1. N3 Sc2 Y1 (P-3m1, No. 164), (10-10) surface plane, 8.4 Å slab: AM05 calculated E_g 0.00 eV
2. wurtzite AlAs (P63mc): r²SCAN+D4 calculated E_g 2.13 eV [experimental value: AlAs (F-43m): band gap = 2.2 eV (0 K)]
3. As1 In3 P1 Sb1 (P3m1, No. 156), (11-20) surface plane, 8.7 Å slab: GGA-PBEsol calculated E_g 0.88 eV
4. Ti4Ta2NbVSi8 (Cmmm): r²SCAN+SOC calculated E_g 0.00 eV
5. Hf1 N4 Zr2 (Imma, No. 74): revPBE calculated E_g 0.71 eV
6. alpha-cristobalite SiO2 (P41212): DFT-LDA calculated E_g 5.52 eV [experimental value: SiO2 (quartz, P3121): band gap = 9.3 eV (single crystal, 298 K, indirect)]
7. K1 Ni2 S2 (I4/mmm, No. 139): r²SCAN calculated E_g 0.00 eV [experimental value: band gap = 0 eV (a metal, no gap)]
8. C2 Ta1 Ti1 (R-3m, No. 166), (11-20) surface plane, 4.6 Å slab: GGA-PBE calculated E_g 0.00 eV
9. As1 Cd1 (Pbca, No. 61), (010) surface plane, 3.9 Å slab: GLLB-SC calculated E_g 1.64 eV
10. Ir, (001) surface plane, 17.3 Å slab: DFT-LDA calculated E_g 0.00 eV [experimental value: bulk Ir (Fm-3m): band gap = 0 eV (a metal, no gap)]
11. As1 In2 P1 (P213, No. 198), (001) surface plane, 3.7 Å slab: HSE calculated E_g 2.49 eV
12. In1 S1 (Pnnm, No. 58): r²SCAN calculated E_g 1.88 eV [experimental value: band gap = 1.9 eV (orthorhombic)]